Simulation summary

Formula; Space group; System; Theory; Volume [Å³/atom]; expt.
As4SeS; Pc; at 2 GPa; r2SCAN+D3(BJ); 20.9; -
Li2O; Fm-3m; -; PBE+D4; 8.1; volume = 8.18 Å³/atom (diffraction)